Simulation summary

When Ge5Si7 in #156 is calculated with PBE0, the calculated maximum gap around the Fermi energy is 1.500 eV and the calculated HOMO-LUMO gap is 1.500 eV. We ran PW91 on Se substituting for I (next to 2 Au and 1 Li) in NaLiAu2I2Br4 in P1 (16.7% Se) and found that its calculated maximum gap around the Fermi energy is 1.121 eV and its calculated HOMO-LUMO gap is 0.000 eV. When Ca2BiNbO6 in Amm2 is calculated with HSE06, the calculated maximum gap around the Fermi energy is 4.243 eV and the calculated HOMO-LUMO gap is 4.243 eV. When a neutral Au vacancy in Cs4Au6S5 in P31m (30-atom cell) is calculated with HSEsol, the calculated maximum gap around the Fermi energy is 2.433 eV, the calculated HOMO-LUMO gap is 0.213 eV, the M_tot per cell is 1 μB and the maximum spin magnetic moment on a single atom is 0.270 μB. When substitutional indium on the cadmium site (In_Cd) in CdZnGe2P4 in #82 (1 in every 4 substituted) is calculated with RPBE, the calculated maximum gap around the Fermi energy is 1.143 eV and the calculated HOMO-LUMO gap is 0.000 eV. We ran r²SCANh on substitutional titanium on the indium site (Ti_In) (next to 4 As) in GaIn2PAs2 in #44 (1 in every 10 substituted) (remark: doubtful: the step to a band edge, which was taken from another method's bands, may not hold here) and found that its calculated maximum gap around the Fermi energy is 0.925 eV and its calculated HOMO-LUMO gap is 0.128 eV. We ran HSE03 on substitutional nitrogen on the oxygen site (N_O) (3-fold site) in TiZr2HfO8 in #111 (12.5% N doping) (remark: doubtful) and found that its calculated maximum gap around the Fermi energy is 2.489 eV. When a neutral hydrogen vacancy (V_H) (site 2 of 2) in NaH2As3O9 in #2 (30 atoms per supercell) is calculated with r²SCAN, the calculated maximum gap around the Fermi energy is 2.959 eV and the calculated HOMO-LUMO gap is 0.288 eV. When substitutional germanium on the scandium site (Ge_Sc) in Ga2ScInO6 in #146 (1 in every 4 substituted) is calculated with vdW-DF-C09, the calculated maximum gap around the Fermi energy is 2.365 eV and the calculated HOMO-LUMO gap is 0.000 eV. When substitutional tin on the aluminum site (Sn_Al) (site 1 of 2) in ordered In0.5Al0.5P in #156 (1 in every 8 substituted) is calculated with r²SCAN, the calculated maximum gap around the Fermi energy is 0.683 eV and the calculated HOMO-LUMO gap is 0.000 eV. Experimentally, In0.5Al0.5P (zincblende random alloy, F-43m) has a smallest direct gap of 2.6 eV (film, low-temperature optical absorption). We ran HSE06 on neutral interstitial lithium (Li_i) in ordered Zr0.75Ti0.25O2 in #121 (24 atoms per supercell) and found that its calculated maximum gap around the Fermi energy is 3.325 eV, its calculated HOMO-LUMO gap is 1.025 eV, its M_tot per cell is 1 μB and its maximum spin magnetic moment on a single atom is 0.660 μB. We ran RPBE on In3SrNaP4 in #215 and found that its calculated maximum gap around the Fermi energy is 0.376 eV and its calculated HOMO-LUMO gap is 0.376 eV.